Compound, Symmetry, Case, Method, Remark, Highest-frequency Γ mode without LO–TO splitting [cm^-1], observed
TaTe4, P4/mcc, -0.8% uniaxial strain along [001], DFT (PBEsol), without LO-TO splitting, 182, -
SbScF6, R-3, -, DFT (PBEsol), without LO-TO splitting, 578, -
Al4SSe3, Cm, -, rVV10, without LO-TO splitting, 449, -
S4SnTi, P2221, -, r2SCAN meta-GGA, without LO-TO splitting, 435, -
Ge2MgPdSr, I-4m2, -, HSE03, without LO-TO splitting, 278, -
Hg5Se4Te, R3m, -1.2% uniaxial strain along [0001], r2SCAN meta-GGA, without LO-TO splitting, 174, -
PW2, I4/mcm, on the lattice of W2B, DFT (PBEsol), without LO-TO splitting, 521, -
AlGaHgS3Se, P1, -2% biaxial strain in the (010) plane, r2SCAN meta-GGA, without LO-TO splitting, 453, -
Hg2MgMn2Te5, Imm2, on the lattice of MgCd2Hg2Te5, DFT (PBEsol), without LO-TO splitting, 250, -
Mo3NbTaW, Pm, -, DFT (PBEsol), doubtful: it relaxed to a cell whose proportions differ from the given one's by over 8%; without LO-TO splitting, 267, -
AgAuZr2, Cmmm, on the lattice of Zr2AuZn, HSE03, without LO-TO splitting, 230, -
AgMo3, Cmmm, -, r2SCAN meta-GGA, without LO-TO splitting, 251, -
L12-ordered CoPt3, -, +3% biaxial strain in the (001) plane, r2SCAN meta-GGA, without LO-TO splitting, 192, -
1T-vanadium disulfide, -, -, rVV10, without LO-TO splitting, 397, "highest zone-centre phonon = 390 cm⁻¹ (powder, 5 K, far-infrared absorption in a CsI pellet)"
CaLaIn4, Imm2, "-3% uniaxial strain along [100], other dimensions held", r2SCAN meta-GGA, without LO-TO splitting, 166, -
Cu2GaIr, P4/mmm, -, r2SCAN meta-GGA, "doubtful: differences from other cells or methods may come from unequal k-meshes, smearings or other settings; without LO-TO splitting", 236, -
Sb2S2Se, R-3m, at 1.5 GPa, optPBE-vdW, without LO-TO splitting, 271, -
V5Fe, P4/mmm, on the lattice of Ta5Fe, DFT (PBEsol), doubtful; without LO-TO splitting, 185, -
Ca2ScWS3O3, P1, -, DFT (PBEsol), without LO-TO splitting, 761, -
BeS2Se2Zn3, R3m, -, DFT (PBEsol), without LO-TO splitting, 582, -
BaIn3Li, I-4m2, -, r2SCAN meta-GGA, without LO-TO splitting, 277, -
LaLuCu2O2Se2, P4mm, -, r2SCAN meta-GGA, without LO-TO splitting, 492, -
BaO3Os, Pm-3m, at 16 GPa, DFT-LDA, without LO-TO splitting, 723, -
ZnCN2, I-4m2, -, PET-OMat-S (machine-learned potential), without LO-TO splitting, 2082, -
boron nitride (BN), F-43m, +2.4% uniaxial strain along [001], PET-OMAD-S (machine-learned potential), without LO-TO splitting, 1029, "unstrained BN (zinc blende (cubic), F-43m): highest zone-centre phonon = 1056 cm⁻¹ (Raman scattering)"
HgSSeZn, P63mc, -, DFT-LDA, without LO-TO splitting, 343, -
AsCaSY, R3m, -, PET-OMat-S (machine-learned potential), without LO-TO splitting, 233, -
stannite Cu2HgSiTe4, I-42m, +1% biaxial strain in the (110) plane, DFT (PBEsol), without LO-TO splitting, 342, -
CdI2-type silicon disulfide, -, -, vdW-DF3-opt2, without LO-TO splitting, 560, "SiS2 (bulk chain structure of edge-sharing tetrahedra, Ibam): highest zone-centre phonon = 630 cm⁻¹ (Raman)"
K2LaYO4, P2/m, -, r2SCAN meta-GGA, without LO-TO splitting, 487, -
tantalum phosphide (TaP), I41md, "-3.6% uniaxial strain along [001], other dimensions held", vdW-DF2, without LO-TO splitting, 402, "unstrained TaP (I41md): highest zone-centre phonon = 411 cm⁻¹ (single crystal, Raman at room temperature)"
CdMnTe2, Pmm2, on the lattice of CdZnTe2, MACE-MPA-0 (machine-learned potential), without LO-TO splitting, 183, -